Computed values

silicon carbide in R-3m by HSE06@PBE → calculated band gap 1.33 eV; vs experiment: SiC (α, P63mc): band gap 3.03 eV (0 K, indirect)
V4ZnC2As in P-6m2, +1.5% uniaxial strain along [11-20] by r2SCAN → mean transverse strain -0.363 %
CsHBr2 in I4/mcm by rSCAN (remark: doubtful: it includes the strain energy of another functional's geometry) → formation energy -1.27 eV/atom
Hf6RuRh intermetallic in I4/mmm by PET-OMat-S (machine-learned potential) → shear modulus (Hill average) 58.56 GPa, Young's modulus (Hill average) 152.9 GPa, elastic constant C11 198.2 GPa, elastic constant C12 101.0 GPa, elastic constant C13 98.28 GPa, elastic constant C33 187.9 GPa
C12H4F4Cl2O2 in P-1, at 3 GPa by r2SCAN → calculated band gap 1.00 eV
magnesium silver aluminum selenide Mg2AgAlSe4 in I-42m by PBEsol → lattice constant a 5.942 Å, lattice constant c 11.38 Å, density 4.129 g/cm³, mean distance to the nearest neighbour 2.469 Å
BaAg2 intermetallic in P6/mmm by PBEsol (remark: doubtful) → lattice constant c 4.247 Å
zinc aluminate spinel in Fd-3m, +2.4% biaxial strain in the (111) plane by HSE06 → volume 9.8 Å³/atom; vs experiment: unstrained ZnAl2O4 (Fd-3m): volume 9.44 Å³/atom (diffraction)